DFT results

At the HSE06 level, the (101) face of tetragonal Hf2 Ir3 Mg1 (P4/mmm) (6.0 Å film) shows a calculated band gap of 0.00 eV.

At the HSE12s level, the (10-10) face of hexagonal Nb1 V2 (P6_3/mmc) (4.4 Å film) shows a calculated band gap of 0.00 eV.

At the PBEsol level, the (110) face of tetragonal Mg1 Sc2 Zn1 (P4mm) (8.9 Å film) shows a calculated band gap of 0.00 eV.

At the PBEsol level, the (010) face of monoclinic Ca1 Se6 Y5 (C2/m) (18.1 Å film) shows a calculated band gap of 0.00 eV.

At the HSE06 level, a 2D sheet of trigonal Si1 Sn1 Te3 (P-31m) (1 layer) (remark: doubtful) shows a calculated band gap of 0.21 eV.

According to HSE06+D3, monoclinic Ga2 In2 S3 Se1 (Cm) has a calculated band gap of 1.94 eV.

According to BEEF-vdW, rhombohedral Co3 Ni2 Ru2 (R3m) has a calculated band gap of 0.00 eV.

According to r²SCAN+D3(BJ), a 2D sheet of hexagonal bismuth selenobromide (P6_3mc) (3 layers) has a calculated band gap of 1.19 eV. As measured, bulk BiSeBr (Pnma) has a band gap of 1.5 eV (experimental value quoted from Springer Materials).

At the r²SCAN+D3(BJ) level, the (11-20) surface of SrRhZnIn (R3m) (4.4 Å film) shows a calculated band gap of 0.00 eV.

According to r²SCAN+D3(BJ)+SOC, the (110) face of tetragonal Cu1 Ir2 Sc3 (P4/mmm) (6.7 Å film) has a calculated band gap of 0.00 eV.

At the PBEsol level, the (10-10) face of rhombohedral Cu1 Ga4 Ni2 Y1 (R-3m) (5.8 Å film) shows a calculated band gap of 0.00 eV.

According to HSE06, a slab model of the (001) surface of Rh2 Ta1 (about 12 Å thick, with Ir for the outermost Rh) has a calculated band gap of 0.00 eV.

At the HISS level, K2NiF4-type distrontium ruthenate shows a calculated band gap of 0.00 eV.

At the r2SCAN level, the (0001) surface of CrRu3 (P63/mmc) (10.6 Å film) (remark: doubtful) shows a calculated band gap of 0.00 eV.

At the HSE06 level, the (11-20) face of trigonal Cu3 Ga2 Hf2 Ni1 (P3m1) (4.1 Å film) shows a calculated band gap of 0.00 eV.

At the r²SCAN+SOC level, ScZr2Rh4Zn (R-3m) shows a calculated band gap of 0.00 eV.

At the r²SCAN+rVV10 level, the (010) surface of CrMoAs2 (Pmc21) (18.7 Å film) shows a calculated band gap of 0.00 eV.

At the HSE06 level, a sheet of U4O8BrCl3 shows a calculated band gap of 2.37 eV.

According to SG4, the (100) face of tetragonal Ba1 Ge2 Mg1 Pt1 (I-4m2) (8.8 Å film) has a calculated band gap of 0.00 eV.

According to BEEF-vdW, orthorhombic Au4 Co3 Sc2 (Fmmm) has a calculated band gap of 0.00 eV.

At the PBEsol level, the (100) face of monoclinic Co3 Fe2 Ni2 (C2/m) (11.5 Å film) shows a calculated band gap of 0.00 eV.

At the TASK level, the (110) face of tetragonal Au1 Mg1 Sr2 (P4/mmm) (16.1 Å film) shows a calculated band gap of 0.00 eV.

At the HSE06 level, Ac2S2Te (P-3m1) shows a calculated band gap of 3.09 eV.

At the HSE06 level, A15 V3Pd shows a calculated band gap of 0.00 eV. Experiment gives it a band gap of 0 eV (A15, a metal, no gap).

At the HISS level, ZrS2Br2 (C2/m) shows a calculated band gap of 2.78 eV.

At the HSE06 level, rhombohedral B1 Ca1 Ga1 O6 Sn1 (R3) shows a calculated band gap of 4.67 eV.

At the HSE06 level, trigonal F6 Ga1 In1 Mn1 (P312) shows a calculated band gap of 4.53 eV.

According to HSE06, BaAu2SnSe3S (P1) has a calculated band gap of 1.74 eV.

At the PBEsol+DMFT level, the (010) face of orthorhombic Nb1 Pt1 Si1 (Pnma) (9.5 Å film) shows a calculated band gap of 0.00 eV.

According to HSE06, monoclinic Co10 Fe3 Mn1 (Pm) has a calculated band gap of 0.00 eV.

According to r²SCAN+rVV10, the (10-11) face of trigonal Cd1 Co2 F6 (P-31m) (13.2 Å film) has a calculated band gap of 1.67 eV.

According to r2SCAN, the (100) face of monoclinic Ag7 Cu2 (C2/m) (17.3 Å film) has a calculated band gap of 0.00 eV.